According to PET-OMAD-S (machine-learned potential), monoclinic GaAlSc2N4 [C2/m] (-1.2% biaxial strain in the (001) plane) has a strain energy per atom of 3.615 meV/atom and a ⟨σ∥⟩ (tension positive) of -4.875 GPa.
According to r2SCAN+D3(BJ), monoclinic Pt2ZrHfS8 [C2/m] has a largest normal-mode wavenumber at the simulation cell's Brillouin-zone center of 353.4 cm-1 and an energy relative to the composition-weighted average of HfPtS4 and ZrPtS4 in their P-3m1 forms of 0.179 meV/atom.
At the PET-MAD-S 1.6 (machine-learned potential) level, tetragonal BiZn2Ba2SbF2 [P4mm] shows a V/N of 24.6 Å3/atom.
At the HSE06 hybrid DFT level, rhombohedral BiZn2SbO6 [R-3] shows a calculated lowest direct band-gap energy E_dir of 3.740 eV.
At the DFT-LDA level, tetragonal SnSi5 [I-4m2] (+1.5% uniaxial strain along [001]) shows a calculated VBM–CBM gap of 0.24 eV.
At the HSE06 hybrid DFT level, monoclinic scandium orthophosphate [P21/c] shows a calculated lowest direct band-gap energy E_dir of 5.105 eV and a harmonic mean of the directional hole effective masses of 1.161 m0.
According to HSE06 hybrid DFT, orthorhombic Ti2SnO [Cmmm] has a lowest Γ-point phonon frequency excluding acoustic modes (imaginary reported as negative) of 94.29 cm-1.
At the MACE-MPA-0 (machine-learned potential) level, monoclinic Sn7C [Pm] (remark: without LO-TO splitting) shows a highest phonon wavenumber at q = 0 (without LO–TO splitting) of 446 cm-1.
According to PET-MAD-S 1.6 (machine-learned potential), tetragonal PbSr4S5 [I4/mmm] has a lowest Γ-point phonon frequency excluding acoustic modes (imaginary reported as negative) of 40.15 cm-1.
According to LDA+U, cubic InCa3O [Pm-3m] has an incompressibility of 60 GPa.
According to r2SCAN meta-GGA, monoclinic barium carbonate [P21/m] (at 12 GPa) has a V/N of 11.7 Å3/atom. In the lab, BaCO3 (Pnma) at ambient pressure shows a volume of 15.22 Å³/atom (diffraction).
According to HSE06 hybrid DFT, tetragonal NbTi2Si2 [P4/mbm] (+3% uniaxial strain along [110]) (remark: without LO-TO splitting) has a highest phonon wavenumber at q = 0 (without LO–TO splitting) of 478 cm-1.